DFT results

1. HfMoN$_2$ (Pnma, orthorhombic): Boltzmann equation in r²SCAN coherence fraction κ$_C$/(κ$_P$ + κ$_C$) at 300 K from r2SCAN BTE calculations 1.05 %, mean relative phonon linewidth at 300 K (BTE, r2SCAN) 0.96 %
2. Tm$_6$MnSn$_2$S$_{14}$ (P3, trigonal): Boltzmann equation in r²SCAN coherence fraction κ$_C$/(κ$_P$ + κ$_C$) at 300 K from r2SCAN BTE calculations 21.59 %, r2SCAN average phonon linewidth-to-frequency ratio at 300 K 2.7 %
3. SrCaGe (Pnma): Boltzmann equation in r²SCAN coherence fraction κ$_C$/(κ$_P$ + κ$_C$) at 300 K from r2SCAN BTE calculations 7.63 %, max/min LTC anisotropy at 300 K (DFT-r2SCAN + BTE) 1.11, smallest eigenvalue of the κ$_L$ tensor at 300 K (r2SCAN-BTE) 1.71 W/mK, mean relative phonon linewidth at 300 K (BTE, r2SCAN) 1.54 %, orientation-averaged phonon thermal conductivity at 300 K from r²SCAN Boltzmann transport calculations 1.83 W/mK, r2SCAN orientationally averaged lattice thermal conductivity κ$_{lat}$ for 20 nm grains at 300 K 1.02 W/mK
4. CaMg2Bi2 (P-3m1): Boltzmann equation in r²SCAN coherence fraction κ$_C$/(κ$_P$ + κ$_C$) at 300 K from r2SCAN BTE calculations 1.10 %, max/min LTC anisotropy at 300 K (DFT-r2SCAN + BTE) 1.05, smallest eigenvalue of the κ$_L$ tensor at 300 K (r2SCAN-BTE) 4.65 W/mK, mean relative phonon linewidth at 300 K (BTE, r2SCAN) 1.50 %, orientation-averaged phonon thermal conductivity at 300 K from r²SCAN Boltzmann transport calculations 4.72 W/mK, r2SCAN orientationally averaged lattice thermal conductivity κ$_{lat}$ for 20 nm grains at 300 K 1.48 W/mK; vs experimental value: thermal conductivity = 2.9 W/(m K) (polycrystal, 302 K, less the electrons' part)
5. CuAlTe2 (I-42d): Boltzmann equation in r²SCAN coherence fraction κ$_C$/(κ$_P$ + κ$_C$) at 300 K from r2SCAN BTE calculations 1.13 %, max/min LTC anisotropy at 300 K (DFT-r2SCAN + BTE) 1.01, smallest eigenvalue of the κ$_L$ tensor at 300 K (r2SCAN-BTE) 9.70 W/mK, mean relative phonon linewidth at 300 K (BTE, r2SCAN) 1.03 %, orientation-averaged phonon thermal conductivity at 300 K from r²SCAN Boltzmann transport calculations 9.77 W/mK; vs experimental value: thermal conductivity = 0.032 W/(cm K) (chalcopyrite)
6. MgGeAs2 (I-42d): Boltzmann equation in r²SCAN coherence fraction κ$_C$/(κ$_P$ + κ$_C$) at 300 K from r2SCAN BTE calculations 0.96 %, ratio of the largest to the smallest principal lattice thermal conductivity at 300 K calculated with r2SCAN 1.12, r2SCAN phonon thermal conductivity κ$_{ph}$ in the direction of poorest heat conduction at 300 K 15.27 W/mK, r2SCAN average phonon linewidth-to-frequency ratio at 300 K 0.6 %, orientation-averaged phonon thermal conductivity at 300 K from r²SCAN Boltzmann transport calculations 15.90 W/mK
7. BiScS3 (R3c): Boltzmann equation in r²SCAN coherence fraction κ$_C$/(κ$_P$ + κ$_C$) at 300 K from r2SCAN BTE calculations 16.47 %, max/min LTC anisotropy at 300 K (DFT-r2SCAN + BTE) 1.23, smallest eigenvalue of the κ$_L$ tensor at 300 K (r2SCAN-BTE) 2.07 W/mK, mean relative phonon linewidth at 300 K (BTE, r2SCAN) 3.78 %, κ$_l$,avg at T = 300 K (r²SCAN) 2.23 W/mK
8. CdInSbTe (R3m, rhombohedral): Boltzmann equation in r²SCAN+rVV10 coherence fraction κ$_C$/(κ$_P$ + κ$_C$) at 300 K from r2SCAN BTE calculations 1.00 %, max/min LTC anisotropy at 300 K (DFT-r2SCAN + BTE) 1.05, smallest eigenvalue of the κ$_L$ tensor at 300 K (r2SCAN-BTE) 5.27 W/mK, mean relative phonon linewidth at 300 K (BTE, r2SCAN) 1.90 %, orientation-averaged phonon thermal conductivity at 300 K from r²SCAN Boltzmann transport calculations 5.45 W/mK
9. CuBe$_2$GaTe$_4$ (I-42m, tetragonal): Boltzmann equation in r²SCAN+rVV10 coherence fraction κ$_C$/(κ$_P$ + κ$_C$) at 300 K from r2SCAN BTE calculations 0.32 %, κ$_{lat}$ anisotropy (most conductive over least conductive direction) at T = 300 K in r2SCAN with a dispersion correction 1.19, lattice thermal conductivity along the least conductive direction at 300 K (dispersion-corrected r2SCAN) 18.94 W/mK, mode-averaged phonon linewidth normalized by frequency at 300 K in r2SCAN with van der Waals corrections 0.6 %, orientation-averaged phonon thermal conductivity at 300 K from r²SCAN Boltzmann transport calculations 21.37 W/mK
10. KNaTiO$_3$ (C2/c, monoclinic): Boltzmann equation in r²SCAN coherence fraction κ$_C$/(κ$_P$ + κ$_C$) at 300 K from r2SCAN BTE calculations 9.81 %, ratio of the largest to the smallest principal lattice thermal conductivity at 300 K calculated with r2SCAN 2.04, r2SCAN phonon thermal conductivity κ$_{ph}$ in the direction of poorest heat conduction at 300 K 3.00 W/mK, r2SCAN average phonon linewidth-to-frequency ratio at 300 K 3.1 %, orientation-averaged phonon thermal conductivity at 300 K from r²SCAN Boltzmann transport calculations 4.03 W/mK
11. scheelite-type LuAsO$_4$: Boltzmann equation in r²SCAN coherence fraction κ$_C$/(κ$_P$ + κ$_C$) at 300 K from r2SCAN BTE calculations 2.29 %, max/min LTC anisotropy at 300 K (DFT-r2SCAN + BTE) 1.52, smallest eigenvalue of the κ$_L$ tensor at 300 K (r2SCAN-BTE) 6.83 W/mK, mean relative phonon linewidth at 300 K (BTE, r2SCAN) 1.07 %, orientation-averaged phonon thermal conductivity at 300 K from r²SCAN Boltzmann transport calculations 9.22 W/mK, r2SCAN orientationally averaged lattice thermal conductivity κ$_{lat}$ for 20 nm grains at 300 K 3.54 W/mK
12. CsDyZnTe$_3$ (Cmcm, orthorhombic): Boltzmann equation in r²SCAN coherence fraction κ$_C$/(κ$_P$ + κ$_C$) at 300 K from r2SCAN BTE calculations 8.30 %, max/min LTC anisotropy at 300 K (DFT-r2SCAN + BTE) 4.26, smallest eigenvalue of the κ$_L$ tensor at 300 K (r2SCAN-BTE) 0.34 W/mK, r2SCAN average phonon linewidth-to-frequency ratio at 300 K 2.7 %, κ$_l$,avg at T = 300 K (r²SCAN) 0.872 W/mK